Simulation summary

Fe3Co2Pt [P2/m, #10] was studied in DFT (PBE), where its magnetic moment equals 1.97 Bohr magnetons per atom. Ruddlesden-Popper Sr2HfO4 [I4/mmm, #139] (+1% uniaxial deformation along [100]) was studied in DFT (PBE), where its c equals 12.79 Å, its theoretical density equals 6.348 g/cm3, its average nearest-neighbor distance equals 2.173 Å, its shortest O nearest-neighbour distance equals 2.055 Å, its maximum first-shell O–neighbour separation r_max equals 2.098 Å and its ⟨ε⊥⟩ equals -0.186 %. Within MACE-MPA-0 (machine-learned potential), GeZnO2 [P3m1, #156] is found to have a lowest Γ-point phonon frequency excluding acoustic modes (imaginary reported as negative) of -33.03 cm^-1. Co3Pd [C2/m] was studied in MACE-MPA-0 (machine-learned potential) (remark: without LO-TO splitting), where its highest Γ-point phonon frequency equals 232 cm^-1. InMnO3 [P6_3/mmc, #194] (biaxially strained by -0.8% in the (0001) plane) was studied in PBE+U (remark: not the ground state), where its volume equals 12.1 Å³/atom. Sn4S7Se [R3m, #160] was studied in DFT (PBE) (remark: without LO-TO splitting), where its highest Γ-point phonon frequency equals 300 cm^-1. BaSn [Cmcm, #63] was studied in DFT (PBE) (remark: doubtful), where its average electron speed at the Fermi level equals 3.052 10⁵ m/s. In2PAs [P3m1, #156] was studied in PET-OMAD-S (machine-learned potential), where its lowest Γ-point phonon frequency excluding acoustic modes (imaginary reported as negative) equals 45.82 cm^-1. Within DFT (PBEsol), La8Te [P-62m, #189] (biaxially strained by +3% in the (11-20) plane) is found to have a density of electronic states g(E) within roughly 0.2 eV on either side of the Fermi level of 1.519 states/eV per atom, an elastic strain energy of 8.817 meV atom⁻¹ and an average in-plane stress (tensile positive) of 1.373 GPa. Within DFT (PBEsol), Mg2CdZnO4 [P4mm, #99] (-0.8% uniaxial deformation along [110]) is found to have a volume of 10.6 Å³/atom. Within DFT (PBE), LuCoMnO4 [R3m] (-4.5% biaxial strain in the (0001) plane, other dimensions held) (remark: doubtful) is found to have a degree of spin polarisation around EF of -65.06 % and an elastic strain energy of 60.05 meV atom⁻¹. Ag3Sb [Pmm2, #25] was studied in DFT (PBEsol), where its lattice parameter a equals 3.144 Å, its unit cell dimension b equals 4.687 Å, its c equals 5.110 Å, its theoretical density equals 9.819 g/cm3 and its average nearest-neighbor distance equals 2.899 Å. When it is measured, a = 2.979, b = 4.813, c = 5.215 Å (diffraction, on the paper's own axes) and the density is 9.74 g/cm³ (dyscrasite). Sc2InY2N5 [Immm, #71] was studied in PET-MAD-S 1.6 (machine-learned potential), where its lowest Γ-point phonon frequency excluding acoustic modes (imaginary reported as negative) equals 92.23 cm^-1. Within DFT-LDA, Co2AlNi [Pmmm, #47] (remark: doubtful: it includes the strain energy of another functional's geometry) is found to have a formation energy per atom of -0.15 eV/atom. A sheet of cadmium iodide (CdI2) was studied in DFT (PBE), where its in-plane ⟨Y2D⟩ equals 20.68 N/m. Within r2SCAN+D3(BJ), Li4TaBiNb2O12 [R3, #146] (+3% uniaxial deformation along [0001]) is found to have an elastic strain energy of 6.334 meV atom⁻¹ and a uniaxial normal stress (compression negative) of 6.443 GPa.